According to r²SCAN, As2EuIrRu in P4/nmm has a maximum on-site magnetic moment of 6.85 μB, a magnetization of 0.00 T, an absolute DOS spin polarization at EF of 0.0 % and an energy change from FM to the most stable non-FM ordering of -1 meV per magnetic atom.

According to r2SCAN+rVV10, Br2Cl2CoLi2 in Pm has a maximum on-site magnetic moment of 2.59 μB, a magnetization of 0.00 T and an energy change from FM to the most stable non-FM ordering of -18 meV per magnetic atom.

Experimentally, BaF4Ni (Cmc21) has an ordered moment of 1.96 μB (for Ni, 4.2 K, powder neutron diffraction). According to PBE, BaF4Ni in Cmc2_1 has a maximum on-site magnetic moment of 1.59 μB, a magnetization of 0.00 T and an energy change from FM to the most stable non-FM ordering of -77 meV per magnetic atom.

According to r²SCAN, Cu2O5P in C2/c has a maximum on-site magnetic moment of 0.86 μB, a magnetization of 0.14 T and an absolute DOS spin polarization at EF of 100 %.

According to r2SCAN+U, CoO6Pa2 in I4_1/acd has a maximum on-site magnetic moment of 2.57 μB, a magnetization of 0.00 T and an energy change from FM to the most stable non-FM ordering of -1 meV per magnetic atom.

At the r²SCAN level, GdLa2Ni6 in I4_1/amd shows a maximum on-site magnetic moment of 7.08 μB, a magnetization of 0.58 T, an absolute DOS spin polarization at EF of 4 % and an energy change from FM to the most stable non-FM ordering of 2 meV per magnetic atom.

According to r2SCAN+U, Fe3Na7O10 in C2/m (remark: the magnetic order is undecided) has a maximum on-site magnetic moment of 3.97 μB, a magnetization of 0.00 T and an energy change from FM to the most stable non-FM ordering of -1 meV per magnetic atom.

Measurements on LiFeO2 (tetragonal, I41/amd) find an ordered moment of 4.5 μB (for Fe, 77 K). At the PBE level, LiFeO2 in I-42d shows a maximum on-site magnetic moment of 3.22 μB, a magnetization of 0.00 T and an energy change from FM to the most stable non-FM ordering of -612 meV per magnetic atom.

According to r²SCAN, Eu3P2Pt3Si in P-6m2 (remark: the magnetic order is undecided) has a maximum on-site magnetic moment of 6.70 μB, a magnetization of 0.00 T, an absolute DOS spin polarization at EF of 0.0 % and an energy change from FM to the most stable non-FM ordering of -2 meV per magnetic atom.

At the r2SCAN+U level, Ba2O6VW in R-3m shows a maximum on-site magnetic moment of 1.87 μB, a magnetization of 0.00 T and an energy change from FM to the most stable non-FM ordering of -90 meV per magnetic atom.

As measured, Cl2Ni (R-3m) has an ordered moment of 2.11 μB (CdCl2 type, for Ni). According to r²SCAN, CdCl2-type Cl2Ni in R-3m has a maximum on-site magnetic moment of 1.59 μB, a magnetization of 0.00 T and an energy change from FM to the most stable non-FM ordering of -1 meV per magnetic atom.

At the r²SCAN level, F4ORb2Tc in Cmcm shows a maximum on-site magnetic moment of 1.39 μB and a magnetization of 0.00 T.